(1 2 0) Cd2SnGeN4 surface (Pmn21)
functional: r2SCAN meta-GGA
surface energy per unit area: 1.33 J/m²

AgCoS2 (R-3m)
functional: r2SCAN meta-GGA
net magnetization: 0.00 μ_B/atom

Sr2MnZrO6 (Fm-3m)
functional: HSE06 hybrid DFT
computed smallest valence-to-conduction band separation at the same k-point: 3.47 eV
density: 5.64 g cm⁻³
E_compound − E_competing phases: 2 meV per atom

ThMg15 (P-6m2), hydrogen interstitial defect
functional: r2SCAN meta-GGA
H binding energy (one added atom): 0.35 eV
effective volume of one added hydrogen atom: 3.0 Å^3
Δμ_tot of the cell upon incorporation of a single H atom: 0.00 Bohr magnetons

CaAl2O(BO3)2 (R-3c)
functional: r2SCAN meta-GGA
K_0: 110 GPa

Y2Ru2O7 (Fd-3m), hydrogen interstitial defect
functional: r2SCAN meta-GGA
effective volume of one added hydrogen atom: 4.9 Å^3
Δμ_tot of the cell upon incorporation of a single H atom: 0.30 Bohr magnetons

ScNb2O6 (P21/c)
functional: r2SCAN meta-GGA
remark: the magnetic order is undecided
maximum atomic magnetic moment μ_max: 0.22 Bohr magnetons
volume magnetization μ_0M: 0.10 T
magnitude of the spin polarisation P at the Fermi energy: 68 %
energy of the lowest non-ferromagnetic order relative to the ferromagnetic state: 3 meV per magnetic atom

(01-18) HfNb3C4 surface (R-3m)
functional: r2SCAN meta-GGA
surface energy per unit area: 1.65 J/m²

Ni16Ti7GeO32 (P-43m)
functional: HSE06 hybrid DFT
formation energy: -2.16 eV atom⁻¹

Tl3SbO4 (P63), neutral O vacancy, O-rich
functional: r2SCAN+rVV10
E_f: 1.67 eV

(10-12) MgV2Ru3 surface (P-3m1)
functional: r2SCAN meta-GGA
work function Φ: 4.64 eV

AgCd2AlS4 (I-42m)
functional: r2SCANh
computed energy band gap: 2.46 eV

La3CuSn2 (Pnma)
functional: r2SCAN+rVV10
density: 6.64 g cm⁻³
E_compound − E_competing phases: 24 meV per atom
cohesive energy (E_coh): 4.70 eV atom⁻¹
DOS at E_F: 0.42 per eV per atom

Ti6PtSb (Pm-3), (312) surface
functional: DFT (PBEsol)
surface energy per unit area: 2.16 J/m²

BaS3 (P-421m)
functional: r2SCAN meta-GGA
computed smallest valence-to-conduction band separation at the same k-point: 1.79 eV
experiment: BaS3 (P-421m): optical gap = 2.6 eV (give or take 0.1, at room temperature, from a Tauc plot of transmittance, on a polycrystalline film)

Y3MgO (Pm-3m)
functional: r2SCAN meta-GGA
V/N: 22.6 Å³/atom